First-principles data

Calculations on AuLaO₂ [P6₃/mmc, hexagonal] with PBEsol yield a ρ_calc of 8.078 g/cm³, a nearest-neighbor distance averaged over all atoms of 2.097 Å, an a-axis length of 3.849 Å, a c-axis length of 11.79 Å and a ⟨d_NN⟩ (La site, 6-fold coordination) of 2.420 Å.

With GW (G0W0@PBEsol), we obtain for half-Heusler TiCoSb (biaxially strained by -2% in the (111) plane) a calculated energy gap of 1.39 eV.

Calculations on ordered ZrSe₁.₅Te₀.₅ [P3̄m1, trigonal] with PBEsol yield a calculated energy gap of 0.00 eV.

Calculations on anatase TiO2 [I41/amd] (+1% biaxial strain in the (001) plane) with PBEsol (remark: without LO-TO splitting) yield a highest Γ-point phonon frequency of 598 1/cm. As measured, unstrained TiO2 (anatase, I41/amd) has a highest zone-centre phonon of 639 cm⁻¹ (powder, Raman).

With PBE+U, we obtain for NiHfF₆ [Fm3̄m, cubic] a B_0 of 80 GPa.

With r2SCAN, we obtain for Ba₃TaTi₂O₉ [P4/mmm, tetragonal] (shear strain of +2.25% between the [100] and [001] directions) a strain energy per atom of 2.337 meV atom⁻¹ and a τ of 2.530 GPa.

Calculations on a sheet of PbCl2 (+3% biaxial strain in its plane) with PBE yield an ionization potential (IP) of 7.43 eV.

Calculations on CoNi₂Si₆ [P3̄m1, trigonal] (biaxially strained by +0.5% in the (0001) plane) with PET-OMat-S (machine-learned potential) yield a cell volume per atom of 13.1 Å^3/atom.

Calculations on MgZnO2 [P-4m2] (-1.5% biaxial strain in the (001) plane) with optB88-vdW yield a cell volume per atom of 12.2 Å^3/atom.

With PBE, we obtain for InAlAsSb [Pmm2] (+0.5% biaxial strain in the (001) plane) (remark: without LO-TO splitting) a highest Γ-point phonon frequency of 314 1/cm.

With SevenNet-0 (machine-learned potential), we obtain for Ir₂RhNiAl₄ [P4mm, tetragonal] a lowest Γ-point phonon frequency excluding acoustic modes (imaginary reported as negative) of 55.31 1/cm.

Calculations on AlB₂N₃ [Cmc2₁, orthorhombic] with PBEsol yield a cell volume per atom of 7.2 Å^3/atom.

With r2SCAN, we obtain for a sheet of In2Ga2SSe3 (+1.2% biaxial strain in its plane) a strain energy per atom of 2.342 meV atom⁻¹ and a mean in-plane 2D stress (positive = tensile) of 1.013 N/m.

With Tersoff (force field), we obtain for zinc-blende GaN (+2.4% strain along [001], no Poisson relaxation) a lowest Γ-point phonon frequency excluding acoustic modes (imaginary reported as negative) of 758.5 1/cm.

With PW91, we obtain for WTi₂VO₈ [C2/m, monoclinic] (biaxially strained by +1% in the (010) plane) a magnetization M of 0.22 Bohr magnetons per atom.

Calculations on wurtzite AlAs [P6₃mc, hexagonal] with PBE yield a cell volume per atom of 23.6 Å^3/atom. Experiment gives AlAs (F-43m) a volume of 22.67 Å³/atom (diffraction).

With GW (G0W0@PBE), we obtain for cristobalite-type BPO₄ [I4̄, tetragonal] (biaxially strained by +2.25% in the (001) plane) a calculated minimum direct energy gap of 10.62 eV.

Calculations on orthorhombic NiGe [Pnma] (-1.2% biaxial strain in the (001) plane) with PBEsol yield a largest Ni–ligand distance in the first coordination shell of 2.806 Å and an ε_⊥ (normal to the (001) plane) of 1.628 %.

Calculations on a two-dimensional crystal of GeSe with PET-OMAD-S (machine-learned potential) yield a lowest Γ-point phonon frequency excluding acoustic modes (imaginary reported as negative) of 32.80 1/cm.

With mBJ, we obtain for NaY₂FeO₆ [R3̄, rhombohedral] (-1.5% uniaxial strain parallel to [0001]) a magnetization M of 0.30 Bohr magnetons per atom.

Calculations on Cu₂CoMnO₄ [I4̄m2, tetragonal] with PET-OMat-S (machine-learned potential) (remark: doubtful: it relaxed to a cell whose proportions differ from the given one's by over 8%) yield a Hill-averaged shear modulus G_H of 41.79 GPa, a Young's modulus (Voigt–Reuss–Hill average) of 112.6 GPa, an elastic stiffness coefficient c11 of 266.9 GPa, an elastic stiffness coefficient c12 of 185.1 GPa, an elastic stiffness coefficient c13 of 92.54 GPa and an elastic stiffness coefficient c33 of 94.29 GPa.

With PET-OMat-S (machine-learned potential), we obtain for AgCu₂AuSn₂ [I4mm, tetragonal] (at 3 GPa) a cell volume per atom of 18.1 Å^3/atom.

Calculations on TaWRu [Amm2, orthorhombic] with PBEsol yield a formation energy of -0.05 eV atom⁻¹.

Calculations on CoAl [R3̄m, rhombohedral] (biaxially strained by -0.5% in the (0001) plane) with LDA yield a calculated energy gap of 0.00 eV. As measured, unstrained CoAl (Pm-3m) has a band gap of 0 eV (metallic, no gap).